First-principles data

MgSeTe3Zn3 in R3m, lattice parameters set to MgCd3SeTe3 values / HSE06 / calculated band gap: 1.69 eV
Rb2SBr4 in I4/mmm, +1.5% shear strain between [100] and [001] / HSE06 (remark: doubtful: two programs disagree under PBEsol) / hole mass (harmonic mean over directions): 6.952 m_e
Ba2S2Te2Zr in I4/mmm / PBEsol / bulk modulus: 50 GPa
SrAuAs in P63/mmc / LDA (remark: doubtful: it includes the strain energy of another functional's geometry) / formation energy: -0.96 eV per atom
BaCa2Sn in Cmcm / MACE-MPA-0 (machine-learned potential) (remark: doubtful: it relaxed to a cell whose proportions differ from the given one's by over 8%) / volume: 40.0 Å³ per atom
Cl6Li2Re in P-31m / rVV10 (remark: not the ground state) / elastic constant C44: 4.23 GPa / largest spin moment on one atom: 2.010 μB / Poisson's ratio (Hill average): 0.283
YAu4In in Cmmm / rMS-RPBEl (remark: doubtful: it includes the strain energy of another functional's geometry) / formation energy: -0.49 eV per atom
C8H5NiS5 in P21, at a pressure of 6 GPa / r2SCAN+D3(BJ) / volume: 11.1 Å³ per atom; vs experiment: C8H5NiS5 (P21) at ambient pressure: volume = 14.36 Å³/atom (293 K, diffraction)
Hf2O8Sr2Zr in C2/m / MACE-MPA-0 (machine-learned potential) / formation energy: -3.50 eV per atom
hexagonal lanthanum oxide, uniaxial [11-20] strain of +2%, laterally clamped / WC (remark: doubtful) / hole mass (harmonic mean over directions): 1.859 m_e
titanium dioxide(B) in C2/m / PBEsol / volume: 11.9 Å³ per atom; vs experiment: TiO2 (P42/mnm): volume = 10.41 Å³/atom (diffraction)
O9Pb2SnZr3 in Cmmm / r2SCAN / onset of strong absorption (10 per μm): 3.474 eV / reflectance at 589 nm: 20.93 % / refractive index at 589 nm: 2.687 / extinction coefficient at 589 nm: 0.000 / refractive index at 193 nm: 2.405 / extinction coefficient at 193 nm: 1.904
Co3Si in P63/mmc, +3% uniaxial strain along [0001], other dimensions held / HSE06 / calculated band gap: 0.00 eV; vs experiment: unstrained Co3Si (phase not stated): band gap = 0 eV (metallic, no gap)
Mg3Pb2S4Se in R3m / LDA / electron effective mass: 0.77 electron masses
C16H4Cl4N4 in P-1, at a pressure of 6 GPa / HSE06+D3 / electron effective mass: 1.06 electron masses
Cs2TeO2F4 in I4/mmm, at 2 GPa / HSE06 / lattice constant c: 9.793 Å / density: 4.569 g/cm³
C22H24Te4 in P-1 / HSE06+D3(BJ) (remark: doubtful: the cell isn't fully relaxed) / formation energy: 0.04 eV per atom
Mg6Se8Ti in Fm-3m / TM / volume: 21.0 Å³ per atom
AgAl2Cu2Rh3 in Pmmm / PBEsol / density of states within about 0.2 eV of the Fermi level: 0.363 states/eV per atom
FeCoPd6 in P4/mmm, at 2.5 GPa / r2SCAN / density of states within about 0.2 eV of the Fermi level: 0.718 states/eV per atom / spin polarisation near the Fermi level: -51.48 % / largest spin moment on one atom: 3.475 μB
CaNNbO2 in I4/mcm / r2SCAN / formation energy: -2.54 eV per atom
Ca3LaPd4 in P4/mmm / HSE06 (remark: doubtful: it includes the strain energy of another functional's geometry) / formation energy: -0.78 eV per atom
AgAuSc in P4/mmm / PET-OMAD-S (machine-learned potential) / elastic constant C44: 60.75 GPa / Poisson's ratio (Hill average): 0.323
CoMo4NiRu6 in Cm / PET-OMAD-S (machine-learned potential) / volume: 13.5 Å³ per atom
Rb2NaBi in P63/mmc / LDA / volume: 39.4 Å³ per atom
Ag2MgZn in P4/mmm / HSE06 / formation energy: -0.14 eV per atom
Ir3Ni5 in Cmmm / MACE-MPA-0 (machine-learned potential) / bulk modulus: 265 GPa
AlCu3In2Pt6 in C2/m / HSE06 / density of states within about 0.4 eV of the Fermi level: 0.206 states/eV per atom
IrPtW2 in Pmmm / r2SCAN / volume: 15.1 Å³ per atom
hexagonal iron germanide in P6/mmm, under uniaxial strain of +1.5% in the [0001] direction / PBEsol+DMFT / largest lasting moment of a d shell in the paramagnet: 1.235 μB / largest instantaneous moment of a d shell: 2.038 μB / mass enhancement of the quasiparticles: 3.029
germanium selenide (GeSe) in P63/mmc, at a pressure of 2 GPa / WC / density of states within about 0.2 eV of the Fermi level: 0.164 states/eV per atom / mean Fermi velocity: 6.701 10⁵ m/s
AgCo7 in P-6m2, under uniaxial strain of +2.4% in the [11-20] direction / PBEsol / magnetic moment: 1.42 μB per atom